Calculated properties

Compound & Symmetry & Case & lab value & Functional & Remark & Result \\
\hline
Ti$_6$O & C2/m & Ti-site Bi, 1 out of 24 & - & r2SCAN+rVV10 & - & density of states N(E) averaged over approximately E$_F$ ± 0.4 eV 0.881 states/eV per atom \\
GaInPAs & Pmm2 & (010) facet, slab thickness = 14.2 Å & - & hybrid DFT (HSE06) & - & ionization potential (IP) 5.27 eV \\
Ni$_2$PtZr$_2$ & P4/mbm & Pt-site Pd, 1 out of 6 & - & DFT (PBEsol) & - & density of states N(E) averaged over approximately E$_F$ ± 0.4 eV 0.680 states/eV per atom \\
ZrTiN2 & P-3m1 & - & - & DFT (LDA) & - & theoretical bandgap 0.00 eV \\
post-perovskite MgGeO$_3$ & - & Ge-site In, 25% In substitution & - & HSE12s & - & net spin magnetisation per cell 1 μ_B; highest spin moment of any atom 0.270 μ_B \\
Al$_3$Zn$_4$ & P6$_3$/m & neutral vacant Zn site (next to 3 Al and 9 Zn), in the aluminum-rich limit, using a cell of 28 atoms & - & hybrid DFT (HSE06) & doubtful: it includes the strain energy of another functional's geometry & formation energy E$_f$ 0.14 eV \\
zinc-blende BP & - & - & band gap = 2.1 eV & hybrid DFT (HSE06) & - & theoretical bandgap 1.96 eV \\
HgSe & Pnma & nanosheet, number of layers: 1 & bulk HgSe (F-43m): band gap = 0.0 eV (zero-gap material) & HSE06+D3 & - & theoretical bandgap 1.81 eV \\